Simulation summary

Q: What does r2SCAN+U give for NaV₂O₄ (Pmmn)?
A: The atomic volume is 11.9 Å^3/atom.
When NaV2O4 (C2/c) is measured, the volume is 11.58 Å³/atom (293 K, diffraction).

Q: What does HSE06 give for SrLaAlTiO₆ (R3)?
A: The calculated direct band gap is 4.76 eV, the calculated E_gap with SO coupling is 4.70 eV, the density ρ is 5.85 g/cc and the energy relative to the most stable decomposition products is 10 meV/atom.

Task: estimate the DD-r2SCANH with spin-orbit coupling result for Pb2ZnSi2O7 (Fddd).
Answer: calculated electronic band gap 5.36 eV

Task: estimate the HSE06 result for SnNb₆S₁₄ (R3).
Answer: calculated electronic band gap 0.17 eV

Q: What does r2SCAN+U+rVV10 give for CaNi(CO₃)₂ (R3̄)?
A: The shear modulus is 48 GPa and the Young's modulus is 127 GPa.

Q: What does r2SCAN give for YCuMg₃S₅ (C2/m)?
A: The atomic volume is 18.2 Å^3/atom.

Q: What does r2SCAN+rVV10 give for In₃Te₂Se₂ (C2/m)?
A: The formation energy is -0.51 eV/atom.

Q: What does r2SCAN give for the (100) surface of CaRh3As2 (C2/m)?
A: The E_surf is 1.28 J/m2.